Simulation summary

Calculations on Pd4Pt (I4/m) with DFT-r2SCAN yield a N(E_F) with SOC of 1.59 per eV per atom.

Calculations on ZrMoGa (Imma) with DFT-r2SCAN yield an ε_2^inter(3 eV) of 15 and an ε_2^inter(5 eV) of 9.7.

Calculations on SrB2S4 (Cccm) with DFT-r2SCAN yield an elastic stiffness constant C44 of 22.4 GPa, an elastic stiffness constant C55 of 20.3 GPa and an elastic stiffness constant C66 of 29.1 GPa.

Calculations on Cs2TlUCl8 (P2/m) with r²SCAN+U shifted to the HSE06 gap yield a RI at 589 nm (along b) of 1.80, a refractive index n at 11° from [100] (λ = 589 nm) of 1.80 and a refractive index at 26° from [001] at a wavelength of 589 nm of 1.83.

With r²SCAN+U, we obtain for AgMgNiF6 (C2/c) a G of 28.1 GPa, an E-modulus of 75.5 GPa, a Poisson coefficient of 0.34, a volumetric mass density of 4.57 g cm⁻³, a bulk modulus of elasticity of 77.4 GPa and a universal anisotropic index of 0.57.

With r²SCAN+U, we obtain for Co3O2(BO3) (Pbam) an elastic stiffness constant C44 of 38.6 GPa, an elastic stiffness constant C55 of 59.9 GPa and an elastic stiffness constant C66 of 117 GPa.

Calculations on Sr3Ir4Ge4 (Immm) with DFT-r2SCAN yield a real dielectric function ε_1(633 nm) of -0.35 and an ε_2 at 633 nm of 18.

With DFT-r2SCAN, we obtain for ScPd2Sb (Pmmn) a Sc 3d PDOS at E_F (states/eV/Sc atom) of 0.21, a Pd 4d PDOS at E_F (states/eV/Pd atom) of 0.051, a Sb 5s PDOS at E_F (states/eV/Sb atom) of 0.023 and a Sb 5p PDOS at E_F (states/eV/Sb atom) of 0.064.

In experiments on YOF (R-3m), the band gap is 7.2 eV (powder). Calculations on cubic YOF (F-43m) with DFT-HSE06 yield a computed energy gap of 7.53 eV.

With DFT-HSE06, we obtain for Sr3(SeO3)2Cl2 (C2) a computed energy gap of 5.69 eV.

With DFT-r2SCAN, we obtain for Sc2CuIn3 (Pmm2) a principal EFG component V_zz at the Cu site of 3.87 ×10²¹ V/m², an asymmetry parameter η of the Cu EFG tensor of 0.25, an absolute value of the nuclear quadrupole coupling constant of copper of 20.6 MHz and a highest pure quadrupole resonance frequency of copper of 10.4 MHz.

Calculations on MgZrRhPd (F-43m) with DFT-r2SCAN yield an ε_2^inter(3 eV) of 13 and an ε_2^inter(5 eV) of 10.

Calculations on V6GaAs (Pm-3) with DFT-r2SCAN yield an ε_2^inter(0.5 eV) of 73, an ε_2^inter(0.75 eV) of 46, an ε_2^inter(1 eV) of 40, an ε_2^inter(1.25 eV) of 42, an ε_2^inter(1.5 eV) of 37 and an ε_2^inter(2 eV) of 32.

Calculations on RaEuCuFeO5 (P4mm) with r²SCAN+U yield an energy above the convex hull of 0.0 meV per atom, a volumetric mass density of 7.90 g cm⁻³ and an E_form (SOC) of -2.259 eV per atom.

With r²SCAN+rVV10, we obtain for CaZnAsBr (R-3m) an in-plane (ab) electron effective mass of 0.11 m_e.

With DFT-r2SCAN, we obtain for CoNi12Sb3 (P4/mmm) a volume magnetization μ_0M of 0.23 T and a spin polarisation P(E_F) of -48 %.

With r²SCAN+rVV10, we obtain for CuIn5Te8 (C2) a bulk elastic modulus of 30 GPa.

Calculations on Sr2RhPdGa4 (Amm2) with DFT-r2SCAN yield an unscreened intraband plasma energy of 4.32 eV, a lowest principal unscreened plasma frequency of 3.38 eV, a lowest plasmon frequency of 12.68 eV, a quasi-static Q_LSPR (−ε_1/ε_2) at 633 nm of 0.76, a percentage of solar radiation absorbed by an opaque slab of 38 % and a VLT (10 nm film) of 44 %.

With DFT-r2SCAN, we obtain for Ca6AsP2N (P21/c) a band-gap shift per unit pressure of 27.2 meV/GPa, a computed ∂E_g/∂(ln V) of -1.41 eV, a computed rate of change of the minimum vertical gap with the natural logarithm of volume of -1.41 eV and a bulk modulus of elasticity of 51.7 GPa.

Calculations on LiTiIrSi (F-43m) with r²SCAN shifted to the HSE06 gap yield a direct contribution to the absorption coefficient at 589 nm of 0.00 per μm and a theoretical maximum power conversion efficiency of a 0.5 μm thick solar cell from direct absorption of 10.0 %.

With r²SCAN+rVV10, we obtain for MnRhBi3 (Cmmm) an average volume of manganese atoms by Bader partitioning of 14.0 Å^3, an average volume of rhodium atoms by Bader partitioning of 19.0 Å^3 and an average volume of bismuth atoms by Bader partitioning of 30.7 Å^3.

Calculations on ScHf4Zr3N8 (R-3m) with DFT-r2SCAN yield a formation energy from the elements of -1.97 eV per atom.

With r²SCAN + spin-orbit coupling, we obtain for CeThN2Te (I4mm) a spin-orbit-induced spin splitting in the valence band of 0.00 meV, a valence-band spin-splitting strength α_v of 0.11 eV Å and a conduction-band spin splitting of 110 meV.

With r²SCAN+rVV10, we obtain for RbNaCd2Br6 (R3) an effective hole mass parallel to the ab plane of 2.7 m_e and a hole effective mass along [001] of 0.90 m_e.